DFT results

With SevenNet-l3i5 (machine-learned potential), we obtain for rhombohedral WRu (R-3m) a volume of 15.2 Å³/atom. With SevenNet-l3i5 (machine-learned potential), we obtain for trigonal Co2Ni2SnGe (P3m1) a volume of 12.8 Å³/atom. With DFT-LDA, we obtain for orthorhombic NiAuSn8 (C222) (under biaxial strain of +1% in the (001) plane) a volume of 23.2 Å³/atom. Calculations on rhombohedral In2TeSe (R3m) with DFT-LDA yield a volume of 30.6 Å³/atom. Calculations on Ge-III with r²SCAN yield a volume of 20.9 Å³/atom. Experiment gives it a volume of 20.45 Å³/atom (diffraction). With PBE+U, we obtain for ZnMnF5 (C2/c) a volume of 13.4 Å³/atom. Calculations on InGaN2 (P3m1) with PET-OMat-S+D3(BJ) (machine-learned potential) yield a volume of 13.6 Å³/atom. Calculations on monoclinic Sn5O6 (P21/c) (ε_[001] = +2.4%, uniaxial) with rev-vdW-DF2 yield a volume of 18.0 Å³/atom. With GGA-PBE, we obtain for hexagonal ZnTe (P63mc) a volume of 29.6 Å³/atom. In the lab, it shows a volume of 27.59 Å³/atom (diffraction). With GGA-PBE, we obtain for cubic DyFe4P12 (Im-3) a volume of 13.8 Å³/atom. Calculations on monoclinic PtPdSe4 (P21/c) (under biaxial strain of +2% in the (001) plane) with rev-vdW-DF2 yield a volume of 21.5 Å³/atom. With r²SCAN, we obtain for MoPAs (Cmc21) (+2.4% uniaxial strain along [100]) a volume of 16.0 Å³/atom. With GGA-PBE, we obtain for InGaAl2Sb4 (P1) (P1 order with 58% unlike pairs) a volume of 31.6 Å³/atom. With GGA-PBEsol, we obtain for orthorhombic Mg2CuO3 (Immm) a volume of 10.0 Å³/atom. With MEAM (force field), we obtain for monoclinic NiFe (Cm) a volume of 11.5 Å³/atom. As measured, NiFe (P4/mmm) has a volume of 11.49 Å³/atom (diffraction). With PET-OMAD-S (machine-learned potential), we obtain for monoclinic W7Mo (C2/m) (under biaxial strain of +1% in the (001) plane) a volume of 15.8 Å³/atom.